{"compound": "Ga7AlSbP2As5", "space_group": "Pm", "method": "PBEsol", "volume per atom [Å³ per atom]": 23}
{"compound": "Ni2B", "space_group": "I4/mcm", "method": "SevenNet-0 (machine-learned potential)", "volume per atom [Å³ per atom]": 9, "experiment": "volume 8.82 Å³/atom (diffraction)"}
{"compound": "C54-TiSi2", "method": "PBEsol", "volume per atom [Å³ per atom]": 14, "experiment": "volume 14.14 Å³/atom (diffraction)"}
{"compound": "MnP-type NiSi", "space_group": "Pnma", "method": "MACE-MPA-0 (machine-learned potential)", "volume per atom [Å³ per atom]": 12, "experiment": "volume 12.09 Å³/atom (diffraction)"}
{"compound": "ordered In0.5Ga0.5Sb", "space_group": "P3m1", "method": "LDA", "volume per atom [Å³ per atom]": 31}
{"compound": "Ta9FeCoS6", "space_group": "P-6", "method": "PBE", "remark": "doubtful", "volume per atom [Å³ per atom]": 18}
{"compound": "TaVC2", "space_group": "P4/mmm", "method": "PBEsol", "volume per atom [Å³ per atom]": 10}
{"compound": "Cd4Se2STe", "space_group": "Amm2", "method": "PBE", "volume per atom [Å³ per atom]": 30}
{"compound": "ordered Cd0.5Zn0.5Se", "space_group": "R3m", "method": "MACE-MPA-0+D3(BJ) (machine-learned potential)", "volume per atom [Å³ per atom]": 26}
{"compound": "YInGa4Al2N8", "space_group": "Cm", "method": "MACE-MPA-0+D3(BJ) (machine-learned potential)", "volume per atom [Å³ per atom]": 12}
{"compound": "Pt", "space_group": "Fm-3m", "method": "PET-OMat-S (machine-learned potential)", "volume per atom [Å³ per atom]": 16, "experiment": "volume 15.09 Å³/atom (diffraction)"}
{"compound": "Ca3MgSe4", "space_group": "Pm-3m", "method": "SevenNet-0 (machine-learned potential)", "volume per atom [Å³ per atom]": 25}
{"compound": "hcp Pb", "space_group": "P63/mmc", "method": "MEAM (force field)", "volume per atom [Å³ per atom]": 30, "experiment": "volume 29.31 Å³/atom (diffraction)"}
{"compound": "LaYO3", "space_group": "P-3m1", "method": "PBEsol", "volume per atom [Å³ per atom]": 15}
{"compound": "MgGeO3", "space_group": "C2/m", "method": "rigid-ion Morse (force field)", "volume per atom [Å³ per atom]": 11, "experiment": "MgGeO3 (C2/c): volume 10.88 Å³/atom (293 K, diffraction)"}
{"compound": "SrAg4As2", "space_group": "R-3m", "method": "PET-MAD-S 1.6 (machine-learned potential)", "volume per atom [Å³ per atom]": 21}